Calculated properties

Q: What does SevenNet-l3i5 (machine-learned potential) give for WZ gallium arsenide?
A: The volume is 23.8 Å³ per atom.
As measured, GaAs (F-43m) has a volume of 22.59 Å³/atom (diffraction).